Calculations on Cd3Zn2Te5 (space group Cm) with vdW-DF-cx yield a theoretical VBM–CBM gap of 0.8 eV. In the lab, Zn0.40Cd0.60Te (alloy, F-43m) shows a band gap of 1.84 eV (film, 4.5 K, exciton photoluminescence plus binding energy).
Calculations on In4GaSb2As3 (space group Cm) with SCAN+rVV10 (remark: doubtful: it includes the strain energy of another functional's geometry) yield an E_form of -0.2 eV per atom.
With r²SCAN, we obtain for At2Zn (space group #122) a V/N of 42 Å3/atom.
Calculations on HfZr2NiSi4 (space group Pm) (-2.25% biaxial strain in the (010) plane) with r²SCAN yield a N(E) within ~0.2 eV of E_F of 0.456 states/eV per atom, a strain energy of 9.718 meV atom⁻¹ and an average in-plane stress (σ_xx + σ_yy)/2 (tensile > 0) of -4.393 GPa.
Calculations on Cr5Ga2Ti (space group #115) with PET-OMat-S (machine-learned potential) (remark: without LO-TO splitting) yield an ω_max(Γ) of 325 cm^-1.
Calculations on C8H7NO2 (space group P21) (at 1 GPa) with HSE06+D3(BJ) yield a theoretical lowest direct bandgap of 3.586 eV.
Calculations on Zr2Ag2Tl3Sn (space group Fmmm) with HISS yield a theoretical VBM–CBM gap of 0.0 eV.
With PET-OMAD-S+D3(BJ) (machine-learned potential), we obtain for C9H5N (space group P-1) (-1.5% biaxial strain in the (001) plane) a V/N of 10 Å3/atom. As measured, unstrained C9H5N (P-1) has a volume of 11.28 Å³/atom (120 K, diffraction).
Calculations on rhombohedral LaFeO3 (space group R-3c) with r²SCAN yield a total magnetic moment per atom of 1.0 μB per atom. Experiment gives LaFeO3 (orthorhombic perovskite, Pnma) a saturation moment per atom of 0.0088 μB (single crystal, in a saturating field, weak ferromagnetic moment of canted antiferromagnet, bulk).
Calculations on Au3C6CsK2 (space group #12) with vdW-DF yield a m_e* of 0.46 m₀.
With HSE, we obtain for Br6Li2Pt (space group #225) a volumetric mass density of 4.355 g cm⁻³, a mean NN distance of 2.708 angstrom, a lattice parameter a of 10.16 angstrom and a mean first-shell distance ⟨R⟩ for the Br site of 2.455 angstrom.
With HSE06+D3(BJ), we obtain for C6H10Se6 (space group #5) (external pressure of 6 GPa) a theoretical lowest direct bandgap of 1.672 eV and a hole conductivity effective mass (directional harmonic mean) of 1.157 m₀.
Calculations on Mg2Cd3ZnS6 (space group P2/m) with HSE06@PBE yield a theoretical lowest direct bandgap of 1.854 eV.
Calculations on C10H2F4O2Te (space group #2) with r²SCAN+D3(BJ) yield an E_form of -0.4 eV per atom.
Calculations on alpha-PbO2-type SnO2 (space group Pbcn) with HSE06+BSE yield an optical reflectivity at a wavelength of 589 nm of 12.76 % and a n(589 nm) of 2.111. As measured, SnO2 (P42/mnm) has a refractive index of 2 (at 589 nm).
With GGA-PBEsol, we obtain for ordered In0.25Ga0.75As0.25P0.75 (space group #38) a Voigt–Reuss–Hill shear modulus of 43.12 GPa, an E_VRH of 108.5 GPa, a Poisson's ratio (Hill) of 0.258, an empirical-model Hv of 6.510 GPa and a polycrystalline longitudinal sound velocity of 5.339 km/s.